First-principles data

Compound	Symmetry	Case	Method	Result	experiment
CsCl-type TmCd	Pm-3m	-	OFR2	P-wave velocity 3.40 km/s; shear wave velocity 1.82 km/s; Debye temperature 205 K	-
L12-ordered Mn₃Ir	-	at the r2SCAN geometry	RPA	cohesive energy (Ec) 4.00 eV atom⁻¹	-
corrosive sublimate	No. 62	-	PET-OMATPES (a learned potential that was trained on r2SCAN), at its own relaxed structure and not DFT's	ΔHf -0.8 eV atom⁻¹	formation enthalpy = -53.4 kcal/mol (291 K)
Na₂ZnGe₂S₆	No. 9	-	rev-vdW-DF2	atomic volume 23 Å^3/atom	volume = 22.68 Å³/atom (293 K, diffraction)
zinc-blende GaP	F-43m	-	HSEsol	calculated VBM–CBM gap 2.1 eV	band gap = 2.24 eV (300 K)
Ba5In4Te4S7	Imm2	-	SCAN	unit cell dimension a 4.401 Å; b lattice parameter 39.410 Å; unit-cell parameter c 7.411 Å	a = 4.376, b = 39.11, c = 7.345 Å (293 K, diffraction, on the paper's own axes)
orthorhombic strontium dihydride	-	-	MACE-MPA-0 (a learned potential that was trained on PBE), at its own relaxed structure and not DFT's	ΔHf -0.5 eV atom⁻¹	formation enthalpy = -180.5 kJ/mol (298 K)
lithium zinc orthophosphate	No. 9	-	HSEsol	atomic volume 12 Å^3/atom	volume = 11.97 Å³/atom (diffraction)